When Ni [Fm-3m] is calculated with PBE, the bulk modulus B is 196 GPa. Measurements on Ni (Fm-3m) find a bulk modulus of 186 GPa (300 K). When CsCl-type AlRh is calculated with r²SCAN, the bulk modulus B is 216 GPa. When YScAlN3 [C2/m] is calculated with PET-MAD-S 1.6 (machine-learned potential), the bulk modulus B is 187 GPa. We ran PET-OMat-S (machine-learned potential) on PdNi3Si4 [Pm] and found that its bulk modulus B is 158 GPa. We ran SevenNet-l3i5 (machine-learned potential) on hexagonal AlNi4Si [P-6m2] and found that its bulk modulus B is 194 GPa. We ran PET-OMat-S (machine-learned potential) on cubic Ga2Ca [Fd-3m] and found that its bulk modulus B is 42 GPa. When tetragonal PbSiGe2 [P-4m2] is calculated with LDA, the bulk modulus B is 62 GPa. We ran MACE-MPA-0 (machine-learned potential) on tetragonal CuNi2Ir [I4/mmm] and found that its bulk modulus B is 219 GPa. We ran PBEsol on CsGeClI2 [Pmmm] and found that its bulk modulus B is 22 GPa. We ran PBEsol on hexagonal CoRh [P-6m2] and found that its bulk modulus B is 244 GPa. We ran PET-OMat-S+D3(BJ) (machine-learned potential) on trigonal SnVS4 [P3m1] and found that its bulk modulus B is 36 GPa. When monoclinic Ti3Zr4HfSi8 [Pm] is calculated with PET-MAD-S 1.6 (machine-learned potential), the bulk modulus B is 133 GPa. We ran SevenNet-l3i5 (machine-learned potential) on PtNi3GeSi3 [Pm] and found that its bulk modulus B is 154 GPa. We ran MACE-MPA-0 (machine-learned potential) on orthorhombic Hf2S3Se [Imm2] and found that its bulk modulus B is 37 GPa. We ran PBEsol on orthorhombic PbIn3 [Cmmm] and found that its bulk modulus B is 45 GPa. When monoclinic SnMg4SiO8 [C2/m] is calculated with PBE, the bulk modulus B is 144 GPa. We ran PBEsol on tetragonal AlScN2 [P4/mmm] and found that its bulk modulus B is 227 GPa. When hexagonal Sr2CsAsCl2 [P-6m2] is calculated with PW91, the bulk modulus B is 23 GPa. We ran PET-OMat-S (machine-learned potential) on orthorhombic Ir3RuSi8 [Cmmm] and found that its bulk modulus B is 183 GPa. We ran MACE-MPA-0 (machine-learned potential) on tetragonal ZrSiSe [P4/nmm] and found that its bulk modulus B is 95 GPa. In the lab, it shows a bulk modulus of 80 GPa (tetragonal P4/nmm, 298 K, Birch-Murnaghan fit, B0' = 16, high-pressure synchrotron XRD). We ran MACE-MPA-0 (machine-learned potential) on diamond-cubic Ge [Fd-3m] and found that its bulk modulus B is 73 GPa. In experiments on it, the bulk modulus is 75.8 GPa (diamond cubic). We ran SevenNet-0 (machine-learned potential) on YLiTi2O6 [Pmn21] and found that its bulk modulus B is 127 GPa. We ran MACE-MPA-0+D3(BJ) (machine-learned potential) on rhombohedral Al2InScO6 [R3] and found that its bulk modulus B is 177 GPa. We ran r²SCAN on rhombohedral GaAl3As3Bi [R3m] and found that its bulk modulus B is 64 GPa.